Q: What does DFT-r2SCAN give for In substituting for Mg (In_Mg) in MgBeSn2P4 (I-4) (1 in 4) (remark: doubtful)?
A: The substitution energy E_sub is 1.44 eV.

Task: estimate the HISS result for the (010) surface plane of LaTeO4F (C2/m) (7.6 Å film).
Answer: electron affinity (EA) 3.19 eV

Task: estimate the DFT-PBEsol result for UNi2P2 (I4/mmm).
Answer: D(E) averaged from about 0.2 eV below to about 0.2 eV above EF 1.308 states/eV per atom, electron spin polarization in an energy window around EF 38.69 % and maximum atom-resolved spin moment 1.353 μB

Task: estimate the DFT-PBEsol result for chalcopyrite zinc silicon phosphide (I-42d).
Answer: incompressibility 93 GPa
In the lab, it shows a bulk modulus of 97.5 GPa (powder).

Task: estimate the mBEEF result for a neutral vacant N site (Va_N) in Y4SnN2S (P-6m2) (32-atom cell).
Answer: D(E) averaged from about 0.4 eV below to about 0.4 eV above EF 0.384 states/eV per atom

Q: What does DFT-PBEsol give for Mn3FeB3C (Pm)?
A: The D(E) averaged from about 0.4 eV below to about 0.4 eV above EF is 0.618 states/eV per atom, the electron spin polarization in an energy window around EF is -19.17 %, the G_VRH is 156.8 GPa, the modulus of elasticity (Hill average) is 402.6 GPa, the frequency of the highest optical mode at Γ in the computed cell is 826.5 1/cm and the maximum atom-resolved spin moment is 1.638 μB.

Q: What does G0W0+BSE give for a sheet of InBr3 (C2/m) (1 layer)?
A: The binding energy of the lowest zero-momentum exciton is 1.781 eV and the energy of the first bright exciton is 3.829 eV.

Q: What does DFT-PBEsol give for Mo6CuPt (Pm-3)?
A: The average volume per atom is 14.8 A^3/atom.

Q: What does DFT-r2SCAN give for Sr2Ca2S3O (Imm2)?
A: The reciprocal of the direction-averaged inverse hole effective mass is 0.857 m_e.

Task: estimate the DFT-HSE06 result for the (10-10) surface plane of Cr2Al (P-3m1) (7.0 Å film) (remark: doubtful: it includes the strain energy of another functional's geometry).
Answer: surface energy γ 3.59 J/m^2

Task: estimate the DFT-r2SCAN result for the (010) surface plane of VCr (Cmmm) (10.4 Å film).
Answer: surface energy γ 2.97 J/m^2

Task: estimate the DFT-HSE06 result for the (010) surface plane of LaYNiCu (Amm2) (11.3 Å film).
Answer: D(E) averaged from about 0.2 eV below to about 0.2 eV above EF 0.585 states/eV per atom

Task: estimate the DFT-PBEsol result for a neutral vacant Ag site (Va_Ag) (next to 6 Ag and 8 Ca) in Ca4Ag3Ge (R-3m) (32-atom cell, from the pure elements).
Answer: E_f 0.74 eV

Task: estimate the DFT-r2SCAN result for Mg3Cd3S4Te2 (P3m1).
Answer: length of lattice vector a 4.248 Å and cell parameter along the c axis 20.93 Å

Task: estimate the AM05 result for Sc2GeTe (R-3m).
Answer: D(E) averaged from about 0.4 eV below to about 0.4 eV above EF 0.236 states/eV per atom

Q: What does DFT-r2SCAN give for Cd2SSe (R3m)?
A: The length of lattice vector a is 4.244 Å and the cell parameter along the c axis is 83.30 Å.